DD-RSH-CAM run on Cs8Pb7SnO12 (space group P1) finished: theoretical fundamental gap at the DD-RSH-CAM level = 4.14 eV
r2SCAN+rVV10 run on NaTlTe2 (space group I-42d, No. 122) finished: volumetric mass density = 5.17 g/cm3, atomisation energy per atom = 2.59 eV atom⁻¹
r2SCAN+rVV10 run on Ce4Ni3N7 (001) (space group Immm, No. 71), nonmagnetic calculation finished: electron work function = 2.50 eV
r²SCAN run on Bi2Hf24Zr11Ge11O96 (space group Imm2, No. 44) finished: volumetric mass density = 8.41 g/cm3, formation energy with respect to competing phases = 27 meV/atom, atomisation energy per atom = 6.92 eV atom⁻¹
r²SCAN run on Sr5Ge3 (102) (space group I4/mcm, No. 140) finished: electron work function = 2.71 eV
HSE06 run on arsenic dioxide (space group P2_1, No. 4) finished: theoretical band gap = 5.33 eV
RPBE run on Li2ThGe2 (001) (space group I4/mmm, No. 139) (remark: on the Li side of (001), next to Ge, Li and Th) finished: dissociative adsorption barrier of gas-phase N2 (RPBE) = 0.78 eV, dissociation barrier of adsorbed N2 (RPBE) = 1.62 eV, RPBE transition-state energy for N2 dissociation = 0.72 eV, dissociative chemisorption energy of N2 with fragments on neighbouring sites at the RPBE level = -1.22 eV
r²SCAN run on Lu2FeCo5B2 (space group P4/mbm, No. 127) finished: V/N = 11.7 Å^3/atom
r²SCAN run on NaZr2Ta4Bi2 (space group I4/mmm, No. 139) finished: magnetic moment per atom = 0.00 μ_B/atom
r2SCAN+rVV10 run on Na4CuSc2In3ZrS12 (space group P2/m, No. 10) finished: theoretical band gap = 0.86 eV
r²SCAN run on ordered Hf0.5Ti0.5O2 (space group R3, No. 146) finished: heat of formation = -3.43 eV atom⁻¹ [experiment: HfTiO4 (orthorhombic alpha-PbO2 type, disordered, Pbcn): formation enthalpy = -2034 kJ/mol (powder, 298 K, oxide-melt solution calorimetry with tabulated oxide enthalpies)]
HSE06 run on CuGaTeS (space group Cc, No. 9) finished: theoretical minimum direct energy gap = 1.62 eV, theoretical band gap including spin-orbit coupling = 1.54 eV